{"compound": "LaNb2O8Y", "space_group": "C2, #5", "method": "WC", "remark": "doubtful: it includes the strain energy of another functional's geometry", "enthalpy of formation [eV atom⁻¹]": -3.2}
{"compound": "As2Ga3P", "space_group": "Cc, #9", "method": "PBEsol", "enthalpy of formation [eV atom⁻¹]": -0.3}
{"compound": "Ag2Mg3Se4", "space_group": "P-43m, #215", "method": "PBE+D3(BJ)", "enthalpy of formation [eV atom⁻¹]": -0.8}
{"compound": "K2CuFeCl6", "space_group": "P4/mmm", "method": "AM05", "enthalpy of formation [eV atom⁻¹]": -1.2}
{"compound": "Cu2Ge2La", "space_group": "I4/mmm, #139", "method": "WC", "enthalpy of formation [eV atom⁻¹]": -0.6}
{"compound": "Br2N2NbSc", "space_group": "P-6m2, #187", "method": "MACE-MPA-0 (machine-learned potential)", "enthalpy of formation [eV atom⁻¹]": -0.8}
{"compound": "AuLiTa2", "space_group": "Pmmm, #47", "method": "MACE-MPA-0 (machine-learned potential)", "enthalpy of formation [eV atom⁻¹]": 0.2}
{"compound": "C2SiSn", "space_group": "P3m1, #156", "system": "P3m1 order with 12% unlike pairs", "method": "SevenNet-l3i5 (machine-learned potential)", "enthalpy of formation [eV atom⁻¹]": 0.4}
{"compound": "Mn2Ni9Pt", "space_group": "P4/mmm, #123", "method": "MACE-MPA-0 (machine-learned potential)", "enthalpy of formation [eV atom⁻¹]": -0.1}
{"compound": "Mn2N2Ni3Pd3", "space_group": "P4mm, #99", "method": "MACE-MPA-0 (machine-learned potential)", "enthalpy of formation [eV atom⁻¹]": 0.1}
{"compound": "Ti3Si3N8", "space_group": "P-6", "method": "WC", "remark": "doubtful: it includes the strain energy of another functional's geometry", "enthalpy of formation [eV atom⁻¹]": -1.2}
{"compound": "LaMgO4Sc", "space_group": "I4mm, #107", "method": "SCAN", "enthalpy of formation [eV atom⁻¹]": -3.3}
{"compound": "Ge3SiTi4", "space_group": "Pmm2, #25", "method": "PBE", "remark": "doubtful: it includes the strain energy of another functional's geometry", "enthalpy of formation [eV atom⁻¹]": -0.4}
{"compound": "rutile NbO2", "space_group": "P42/mnm", "method": "PBE", "remark": "doubtful: it includes the strain energy of another functional's geometry", "enthalpy of formation [eV atom⁻¹]": -2.5, "measured": "formation enthalpy = -797 kJ/mol, or -2.75 eV/atom (rutile type)"}
{"compound": "Cr3P", "space_group": "I-42m, #121", "method": "PBEsol", "enthalpy of formation [eV atom⁻¹]": -0.4, "measured": "Cr3P (I-4): formation enthalpy = -184.2 kJ/mol (powder, 298.15 K, Knudsen effusion and DSC)"}
{"compound": "MoSi8Ta2W", "space_group": "Cmm2, #35", "method": "r2SCAN", "enthalpy of formation [eV atom⁻¹]": -0.4}